First-principles data

Within DFT-LDA, a 2D slab of lead tetrafluoride (I4/mmm) (3-layer-thick film) is found to have an electron affinity of 9.12 eV. Within DFT-LDA, Pd2SeO (Fmmm) is found to have an energy of mixing from PdO and PdSe in the P42/mmc structure of 209.2 meV/atom. Within r2SCAN meta-GGA, TaWC2 (P4/mmm) is found to have a volume of 10.7 Å³ per atom. Ta2NbC3 (Immm) was studied in DFT (PBEsol), where its energy of formation equals -0.67 eV per atom. Within DFT-LDA, MgZn2S3(010) (Cc) (17.2 Å thick layer) is found to have a surface energy of 0.69 J/m². A neutral v_O center (site 5 of 8) in CdZn3O4 (Cm) (32-atom supercell, referenced to the pure elements) was studied in PBE+D3 (remark: doubtful: it includes the strain energy of another functional's geometry), where its defect formation energy equals 3.75 eV. Ge substituting for As in InAlAsSb (R3m) (1 in 7) was studied in DFT (PBEsol), where its lattice constant a equals 4.267 Å, its lattice constant c equals 21.48 Å, its mean distance from the doped site to its 4 nearest neighbours equals 2.535 Å and its change in volume per atom equals -0.540 %. Within DFT (PBE), the (11-20) surface of In2AlSb3 (P3m1) (4.5 Å film) is found to have an electron affinity of 3.58 eV. A 2D slab of CdI2-type platinum diselenide (5-layer-thick film) was studied in DFT-LDA, where its density of states within about 0.2 eV of the Fermi level equals 0.215 states/eV per atom. CsRbSnCl6 (F-43m) was studied in SevenNet-0 (machine-learned potential), where its volume equals 33.4 Å³ per atom. Within SevenNet-l3i5 (machine-learned potential), the (100) surface of TiSi (Cmmm) (10.9 Å film) is found to have a surface energy of 1.40 J/m². Within AM05, Sc2In2AlN5 (Imm2) (remark: doubtful) is found to have a mean electron mass of 0.17 electron masses. Within PBEsol+D3, zinc blende boron phosphide (F-43m) is found to have a calculated band gap of 1.11 eV. Experimentally, it has a band gap of 2.0 eV (300 K). Within SCAN, a Si_Sb center in marcasite chromium diantimonide (sublattice concentration 1/16) (remark: not the ground state) is found to have a density of states within about 0.4 eV of the Fermi level of 0.265 states/eV per atom, a spin polarisation near the Fermi level of 1.68 %, a net spin moment of the cell of 25.19 μB and a largest spin moment on one atom of 3.368 μB. Within HSE06@PBE, germanium diselenide(110) (I-42d) (10.7 Å thick layer) is found to have an electron affinity of 4.45 eV. Within DFT (PBE), rock salt lanthanum monotelluride is found to have a lattice constant a of 6.484 Å, a density of 6.494 g/cm³, a mean distance to the nearest neighbour of 3.242 Å and a shortest distance between two atoms of 3.242 Å. In the lab, LaTe (Fm-3m) shows a = 6.42 Å (NaCl structure, X-ray powder diffraction) and a density of 6.68 g/cm³ (cubic, theoretical density). NaLi5CdCl8 (Immm) was studied in DFT (PBE) (remark: doubtful), where its hole mass (harmonic mean over directions) equals 1.778 m_e. Pb2SnSeTe2 (Cm) was studied in GLLB-SC, where its calculated band gap equals 0.91 eV. A Ga_Zn center in HgZnTe2 (R3m) (sublattice concentration 1/7) was studied in r2SCAN meta-GGA, where its lattice constant a equals 4.508 Å, its lattice constant c equals 22.06 Å, its mean distance from the doped site to its 4 nearest neighbours equals 2.802 Å and its change in volume per atom equals 1.441 %. A neutral v_Ga center in GaAl3N4 (C222) (in-plane biaxial strain of -2.4%, (110) orientation (pseudocubic {100}), 32-atom simulation cell) was studied in HSEsol, where its calculated widest gap near the Fermi level equals 1.563 eV, its calculated gap between filled and empty levels equals 0.669 eV, its net spin moment of the cell equals 3 μB and its largest spin moment on one atom equals 0.494 μB. In experiments on Al0.75Ga0.25N (alloy, wurtzite, P63mc), the band gap is 5.25 eV (film, 300 K, deep-UV photoluminescence). Within r2SCAN meta-GGA, cobalt (Fm-3m) is found to have a net moment of 1.84 μB per atom. In the lab, Co (Fm-3m) shows a saturation moment per atom of 1.7 μB (close-packed cubic). Within revTPSS, strontium disilicide(001) (P4_132) (9.7 Å thick layer) is found to have a work function of 3.50 eV. Within DFT (PBEsol), half-Heusler TiNiSi(110) (5.9 Å thick layer) is found to have a work function of 4.24 eV. Within MS2, a neutral P_Cl center in Ba2PCl (R-3m) (28-atom supercell, referenced to the pure elements) (remark: doubtful: it includes the strain energy of another functional's geometry) is found to have a defect formation energy of 4.33 eV. Si3GeSn2(11-20) (P3m1) (H-passivated thin film, t = 8.4 Å) was studied in DFT (PBE), where its ionization potential equals 4.57 eV. Zr2AlAsTe2 (P-4m2) was studied in PBE+D3(BJ), where its lattice constant a equals 3.824 Å and its lattice constant c equals 8.663 Å. MgAgAs-type ScAuSn was studied in PET-OMAD-S (machine-learned potential), where its energy of formation equals -0.83 eV per atom. Within HSE06 hybrid DFT, a neutral v_O center (site 3 of 3) in Sn3GeO8 (Immm) (supercell of 24 atoms) is found to have a calculated widest gap near the Fermi level of 1.778 eV and a calculated gap between filled and empty levels of 1.778 eV. A sheet of BN (P-6m2) (2 layers) was studied in r2SCAN+rVV10, where its cleavage energy equals 0.40 J/m². Within vdW-DF-cx, Zn substituting for Ga (site 1 of 2) in InGa2P3 (P3m1) (1 in 8) (remark: doubtful: it includes the strain energy of another functional's geometry) is found to have a substitution energy of 0.76 eV. Al3InB2P2As4 (C2) was studied in DFT (PBE), where its energy of formation equals -0.14 eV per atom. PtAu3(010) (C2/m) (5.7 Å thick layer) was studied in EAM (force field), where its surface energy equals 0.72 J/m².